Simulation summary

Compound & Space group & Case & Functional & Remark & Result & experiment \\
\hline
Ti2Si & P6_3/mmc & - & r2SCAN meta-GGA & - & volume 15.0 Å³ per atom & - \\
In2SnS & I-42d & +1.5% uniaxial strain along [110] & PET-OMat-S (machine-learned potential) & - & volume 32.5 Å³ per atom & - \\
tetragonal scheelite BiVO4 & - & +2% uniaxial strain along [001] & r2SCAN meta-GGA & without LO-TO splitting & top optical phonon 824 cm⁻¹ & unstrained BiVO4 (monoclinic fergusonite-type (scheelite-derived), C2/c): highest zone-centre phonon 830 cm⁻¹ (single crystal, 300 K, Raman spectroscopy) \\
V5Mo2 & I4/mmm & at 2.5 GPa & DFT (PBEsol) & - & density of states within about 0.2 eV of the Fermi level 1.160 states/eV per atom & - \\
Sc6O & P-31m & at 1 GPa & WC & - & theoretical band gap 0.00 eV & - \\
Ba2SeH2 & I4/mmm & - & r2SCAN+D3(BJ) & - & theoretical band gap 2.49 eV & - \\
IrCuAl2 & P-6m2 & on the lattice of NiCuAl2 & DFT-LDA & - & theoretical band gap 0.00 eV & - \\
AlLa2 & P4/mmm & - & AM05 & - & energy of formation -0.20 eV per atom & - \\
ScInS2 & R3m & -3.6% biaxial strain in the (0001) plane & HSE06 hybrid DFT & - & theoretical band gap 0.67 eV & - \\
LuZr3In2 & P-3m1 & - & DFT (PBEsol) & - & lowest optical phonon at the zone centre (negative if imaginary) 62.54 cm⁻¹ & - \\
V2Ir3Si & P4/mmm & - & optB88-vdW & - & density of states within about 0.2 eV of the Fermi level 0.678 states/eV per atom & - \\
VSTe & P3m1 & on the lattice of SnSTe & HSE06+D3(BJ) & - & theoretical band gap 0.00 eV & - \\
La6N2O2SeS3 & Cm & - & SevenNet-0 (machine-learned potential) & - & volume 23.4 Å³ per atom & - \\
wurtzite MnTe & P63mc & - & DFT (PBEsol) & not the ground state & lowest optical phonon at the zone centre (negative if imaginary) 30.61 cm⁻¹ & - \\
Mg3Zn3S2Se4 & Cm & +2% uniaxial strain along [010] & WC & - & theoretical smallest direct gap 2.001 eV & - \\
SnSi3 & C2/m & - & DFT (PBEsol) & - & lowest optical phonon at the zone centre (negative if imaginary) 55.23 cm⁻¹; mean lattice thermal conductivity at 300 K 28.75 W/(m K); mean lattice thermal conductivity at 300 K with a single isotope of each element 30.76 W/(m K) & - \\
Pb4SSe2Te & R3m & - & AM05 & - & energy of formation -0.30 eV per atom & - \\
Mg2GeO4 & P-3m1 & - & PET-OMat-S+D3(BJ) (machine-learned potential) & - & mean lattice thermal conductivity at 300 K 6.832 W/(m K); lattice thermal conductivity across the c axis at 300 K 5.041 W/(m K); lattice thermal conductivity along the c axis at 300 K 10.41 W/(m K); mean lattice thermal conductivity at 300 K with a single isotope of each element 6.986 W/(m K) & - \\
MgCd3S2Se2 & R3m & - & DFT (PBEsol) & - & volume 20.5 Å³ per atom & - \\
NaCuF6 & R-3m & at 1.5 GPa & HSE06 hybrid DFT & - & volume 12.2 Å³ per atom & - \\
Ga2AsSb & P4/nmm & on the lattice of In2AsSb & DFT (PBEsol) & - & density of states within about 0.2 eV of the Fermi level 0.397 states/eV per atom & - \\
SnGe7 & I-42m & - & WC & - & density of states within about 0.2 eV of the Fermi level 0.023 states/eV per atom & - \\
TaIrSi & F-43m & -0.75% biaxial strain in the (001) plane & DFT (PBEsol) & - & energy relative to the unstrained cell 1.764 meV/atom; mean in-plane stress, positive in tension -2.150 GPa & - \\
ZrPd2In & Fm-3m & - & HSE06 hybrid DFT & - & density of states within about 0.2 eV of the Fermi level 0.534 states/eV per atom; mean Fermi velocity 5.047 10⁵ m/s & - \\
Ga3Al2N4P & Cm & -1% biaxial strain in the (010) plane & PET-OMat-S (machine-learned potential) & without LO-TO splitting & top optical phonon 676 cm⁻¹ & - \\
NbNi2Si3 & P-4m2 & - & SevenNet-l3i5 (machine-learned potential) & - & volume 14.2 Å³ per atom & - \\
Hf2InC MAX phase & P63/mmc & at 4 GPa & WC & - & density of states within about 0.2 eV of the Fermi level 0.245 states/eV per atom & - \\
HfWNb2C4 & Pmmm & - & optPBE-vdW & - & density of states within about 0.2 eV of the Fermi level 0.348 states/eV per atom & - \\
Ti2GeSi3 & P4/nmm & - & HSE06 hybrid DFT & - & density of states within about 0.4 eV of the Fermi level 0.567 states/eV per atom & - \\
Hf4ZrCu & P4/mmm & - & r2SCAN+SOC & - & density of states within about 0.2 eV of the Fermi level 0.997 states/eV per atom & - \\
CdSnGeO4 & Pmc2_1 & - & HSE06 hybrid DFT & - & energy of formation -1.24 eV per atom & - \\
MnO & Cmc2_1 & -3% biaxial strain in the (001) plane & HSE06 hybrid DFT & - & net moment 0.00 μB per atom & - \\